First-principles data

According to r²SCAN+rVV10, rhombohedral VMn2Bi3 (space group No. 167) has a V/N of 23.7 Å3/atom.

According to r2SCAN meta-GGA, Na3Ni2O6 (space group C2/m) has a rigidity modulus of 55 GPa and a Young's modulus E of 141 GPa.

According to r²SCAN+rVV10, monoclinic arsenic selenide (space group No. 12) has an E_f of -0.12 eV per atom. Measurements on As2Se3 (P21/c) find a formation enthalpy of -85.9 kJ/mol (at 298 K, by fluorine combustion calorimetry).

At the r²SCAN+rVV10 level, trigonal TiCoNi2Sb4 (space group No. 156) (remark: the magnetic order is undecided) shows a net spin moment of 0.12 μB per atom.

According to r²SCAN+rVV10, monoclinic RhZn3Sb3 (space group No. 11) has a V/N of 19.7 Å3/atom.

According to r²SCAN+rVV10, tetragonal SrHfS4 (space group No. 131) has a net spin moment of 0.00 μB per atom.

At the r2SCAN meta-GGA level, Ba3RuP3 (space group P-1) shows an E_f of -1.12 eV per atom.

According to r2SCAN meta-GGA, Ba3GaWN5 (space group C2/m) (no spin) has a volumetric mass density of 6.59 g cm⁻³ and a cohesion energy of 5.04 eV per atom.

At the G₀W₀@r²SCAN level, orthorhombic BaPdO2 (space group No. 63) shows a theoretical minimum direct gap minus fundamental gap from G0W0, excluding exciton binding of 0.66 eV.

At the r²SCAN+U level, AuCrF3 (space group P1) shows an E_f of -2.37 eV per atom.

At the r2SCAN meta-GGA level, MnRuCu3As (space group P4/nmm) shows a V/N of 13.9 Å3/atom.

According to r2SCAN meta-GGA, cubic SrTa2H7 (space group No. 227) has a V/N of 9.2 Å3/atom.

At the r2SCAN meta-GGA level, tetragonal CoIr (space group No. 123) shows a volumetric mass density of 16.51 g cm⁻³, an E_hull (compound itself excluded from the hull) of 67 meV per atom, a cohesion energy of 5.86 eV per atom and an electronic density of states at the Fermi level N(EF) of 0.96 per eV per atom.

At the r2SCAN meta-GGA level, TiCo8 (space group I4/mmm) shows a bulk modulus of 195 GPa.

At the DFT-LDA level, tetragonal V2NiIn5 (space group No. 127) shows a bulk modulus of 107 GPa.

According to r2SCAN meta-GGA, a (11-20)-oriented wurtzite silver(I) bromide surface (remark: perhaps lowered by a distortion) has a surface energy γ of 0.14 J/m².

According to r²SCAN+U+rVV10, triclinic Fe9(OH)27·5H2O (space group No. 1) has a rigidity modulus of 39 GPa and a Young's modulus E of 97 GPa.

According to r2SCAN meta-GGA, monoclinic Pt2WO5 (space group No. 6) has a V/N of 13.9 Å3/atom.

At the r2SCAN meta-GGA level, monoclinic sodium aluminum fluoride (space group No. 14) shows an E_f of -3.40 eV per atom. Measurements on Na3AlF6 (P21/c) find a formation enthalpy of -3.4258 eV/atom (298 K).

At the r2SCAN meta-GGA level, monoclinic NbIn5Al (space group No. 10) shows a V/N of 23.4 Å3/atom.

According to r²SCAN+U, a (102)-oriented monoclinic LiHg2Ni4AlO8 surface (space group No. 10) (remark: may be polar) has a surface energy γ of 1.09 J/m².

At the r²SCAN+rVV10 level, trigonal Sc3AsO6 (space group No. 164) shows a net spin moment of 0.00 μB per atom.

According to r2SCAN meta-GGA, AgZnAlO3 (space group P21) has a volumetric mass density of 5.57 g cm⁻³, an E_hull (compound itself excluded from the hull) of 78 meV per atom and a cohesion energy of 4.66 eV per atom.

According to r2SCAN meta-GGA, monoclinic Zr3Cu5 (space group No. 15) has an E_f of -0.16 eV per atom.

According to r²SCAN+U, a (130)-oriented orthorhombic V2SiO4 surface (space group No. 74) (remark: may be polar) has a surface energy γ of 1.67 J/m².

At the r2SCAN meta-GGA level, rhombohedral Fe2Co3 (space group No. 166) shows an E_f of -0.15 eV per atom.

At the r2SCAN meta-GGA level, a (0001)-oriented rhombohedral NaBa4YIr2O12 surface (space group No. 166) shows an IP of 3.17 eV.

At the r2SCAN meta-GGA level, cubic Y3Ni6N (space group No. 221) shows a volumetric mass density of 6.56 g cm⁻³, an E_hull (compound itself excluded from the hull) of 361 meV per atom, a cohesion energy of 4.82 eV per atom and an electronic density of states at the Fermi level N(EF) of 0.77 per eV per atom.

At the r2SCAN meta-GGA level, germanium shows a bulk modulus of 71 GPa. Experimentally, it has a bulk modulus of 75 GPa (4-coordinated).

At the r²SCAN+rVV10 level, Al2HfTe5 (space group Cmcm) shows a volumetric mass density of 5.25 g cm⁻³, an E_hull (compound itself excluded from the hull) of 43 meV per atom, a cohesion energy of 3.99 eV per atom and an electronic density of states at the Fermi level N(EF) of 0.09 per eV per atom.

At the r2SCAN meta-GGA level, orthorhombic Y3RuO7 (space group No. 20) shows a V/N of 12.9 Å3/atom.

At the r2SCAN meta-GGA level, monoclinic Cu4MgO5 (space group No. 15) shows a net spin moment of 0.00 μB per atom.